Calculated properties

LDA gives Cu3 Ga9 In2 La6 Zn10 (space group P2, no. 3) (near pair) (remark: doubtful: the average over energy may be far from the value at the Fermi level itself, and can even change the other way) a mean density of states in a window of roughly ±0.4 eV centred on EF of 0.384 states/eV per atom.
rev-vdW-DF2 gives Se substituting for S (site 2 of 8) in Hf4ZrS8Te2 (space group P3m1) (1 in 24) a mean density of states in a window of roughly ±0.4 eV centred on EF of 0.230 states/eV per atom.
PBEsol gives a neutral V_Cu center (12-fold site) in Cu2 Ge1 (space group P4/nmm, no. 129) (24 atoms per supercell) a mean density of states in a window of roughly ±0.4 eV centred on EF of 0.338 states/eV per atom.
vdW-DF2 predicts that Ti13Ni2 (space group P-1) has a mean density of states in a window of roughly ±0.4 eV centred on EF of 1.376 states/eV per atom.
PBEsol gives Ca2 Pd3 Sn2 (space group R3m, no. 160) a mean density of states in a window of roughly ±0.4 eV centred on EF of 0.518 states/eV per atom, a G_Hill of 29.58 GPa, a Young's modulus (Voigt–Reuss–Hill average) of 78.78 GPa, a C11 of 124.3 GPa, a C12 of 72.35 GPa and a C13 of 54.00 GPa.
r2SCAN predicts that ordered Sr₀.₅Ca₀.₅Pt₄B (space group P6/mmm, no. 191) has a mean density of states in a window of roughly ±0.4 eV centred on EF of 0.462 states/eV per atom.
r2SCAN predicts that Ti2MoC3 (space group Pnma) has a mean density of states in a window of roughly ±0.4 eV centred on EF of 0.329 states/eV per atom.
TM predicts that CsFe2SbP (space group Cmcm) has a mean density of states in a window of roughly ±0.4 eV centred on EF of 0.693 states/eV per atom, a degree of spin polarisation around EF of -54.49 % and a largest on-site spin moment of 0.914 Bohr magnetons.
r2SCAN+SOC predicts that Pt2 Si3 Y3 (space group Cmcm, no. 63) has a mean density of states in a window of roughly ±0.4 eV centred on EF of 0.336 states/eV per atom.
r2SCAN gives a Ge_Si center (5-fold site) in Ir1 Si3 Y1 (space group I4mm, no. 107) (site fraction 1/15) a mean density of states in a window of roughly ±0.4 eV centred on EF of 0.266 states/eV per atom.
optB88-vdW gives a Br_S center in S2 Sc3 Te2 (space group P1̄, no. 2) (site fraction 1/10) a mean density of states in a window of roughly ±0.4 eV centred on EF of 0.396 states/eV per atom.
LDA gives TaSi₂ (tantalum disilicide) (space group P3₁12, no. 151) a mean density of states in a window of roughly ±0.4 eV centred on EF of 0.298 states/eV per atom.
rev-vdW-DF2 gives a Hf_Y center (8-fold site) in As3 Ga3 Y10 (space group P6̄2m, no. 189) (with 5% hafnium) a mean density of states in a window of roughly ±0.4 eV centred on EF of 0.772 states/eV per atom.
PBEsol predicts that CuFeSb (space group R-3m) has a mean density of states in a window of roughly ±0.4 eV centred on EF of 0.770 states/eV per atom, a degree of spin polarisation around EF of -38.98 % and a largest on-site spin moment of 1.778 Bohr magnetons. Measurements on CuFeSb (P4/nmm) find an ordered moment of 1.5 μB (for Fe, neutron powder diffraction).
r2SCAN+SOC gives an In_Sn center in Ir1 Sn1 Zr1 (space group P6̄2c, no. 190) (site fraction 1/12) a mean density of states in a window of roughly ±0.4 eV centred on EF of 0.342 states/eV per atom.
r2SCAN+rVV10+SOC predicts that a La_Ta center (6-fold site) in ε-tantalum mononitride (space group P6̄2m, no. 189) (site fraction 1/18) has a mean density of states in a window of roughly ±0.4 eV centred on EF of 0.132 states/eV per atom.
HSE06 predicts that a B_C center (next to 3 Hf and 3 Ta) in C5 Hf1 Ta2 V2 (space group R3m, no. 160) (site fraction 1/20) has a mean density of states in a window of roughly ±0.4 eV centred on EF of 0.230 states/eV per atom.
rev-vdW-DF2 predicts that Ge1 Sb3 Si2 Te9 (space group Cm, no. 8) has a mean density of states in a window of roughly ±0.4 eV centred on EF of 0.439 states/eV per atom and a ΔE_mix vs. R3m GeSbTe₃ and R3m SiSbTe₃ of -3.41 meV per atom.
rMS-RPBEl gives Bi3 S1 Sc5 (space group P6₃/mcm, no. 193) a mean density of states in a window of roughly ±0.4 eV centred on EF of 0.761 states/eV per atom.
HISS predicts that Al3 Nb1 Pd2 (space group P4/mmm, no. 123) has a mean density of states in a window of roughly ±0.4 eV centred on EF of 0.248 states/eV per atom.
r2SCAN+SOC predicts that Nb6 Pt1 W1 (space group I4/mmm, no. 139) has a mean density of states in a window of roughly ±0.4 eV centred on EF of 0.749 states/eV per atom.
r2SCAN predicts that Hf substituting for Ti (site 1 of 2) in TiAl3 (space group I4/mmm) (25% Hf) has a mean density of states in a window of roughly ±0.4 eV centred on EF of 0.340 states/eV per atom.
r2SCAN gives a neutral v_V center in Mn3 Ta1 V2 (space group P4/mmm, no. 123) (24 atoms per supercell) (remark: doubtful) a mean density of states in a window of roughly ±0.4 eV centred on EF of 0.564 states/eV per atom, a degree of spin polarisation around EF of -9.82 %, a net magnetic moment of the simulation cell (spin only) of 6.418 Bohr magnetons and a largest on-site spin moment of 2.552 Bohr magnetons.
r2SCAN+SOC predicts that As1 Cr1 Sb4 Zr10 (space group C2, no. 5) has a mean density of states in a window of roughly ±0.4 eV centred on EF of 0.784 states/eV per atom.